Simulation summary

In2SnBr6 (P-1) by r²SCAN+rVV10 → ρ 4.26 g/cm^3, energy relative to the most stable decomposition products 65 meV/atom, crystal binding energy relative to isolated atoms 2.79 eV atom⁻¹
zircon-type LuO4P by r²SCAN+rVV10 → ρ 6.58 g/cm^3, energy relative to the most stable decomposition products -196 meV/atom, crystal binding energy relative to isolated atoms 6.57 eV atom⁻¹ [experiment: density 6.53 g/cm³]
tetragonal AlB2W2 (P4/mbm, #127) by DFT (r2SCAN) → ρ 12.76 g/cm^3, energy relative to the most stable decomposition products 4 meV/atom, crystal binding energy relative to isolated atoms 6.72 eV atom⁻¹, DOS at the Fermi level 0.35 per eV per atom
orthorhombic Cu48GaSn15 (Fmm2, #42) by DFT (r2SCAN) → elastic shear modulus 46 GPa, Young's modulus E 123 GPa
orthorhombic CCo2GeLa (Cmcm, #63) by DFT (r2SCAN) → incompressibility 124 GPa
monoclinic GaIr3La6 (P21/m, #11), (30-1) slab by DFT (r2SCAN) → surface formation energy 0.71 J/m^2
hexagonal CaOSZn (P63mc, #186) by a hybrid's calculation of manganese's light (HSE06 ΔSCF on r²SCAN+U's structure, scaled to measurement) → Eem(Mn²⁺) 1.962 eV
triclinic In7PtSe20 (P1, #1) by r²SCAN+rVV10 → elastic shear modulus 11 GPa, Young's modulus E 27 GPa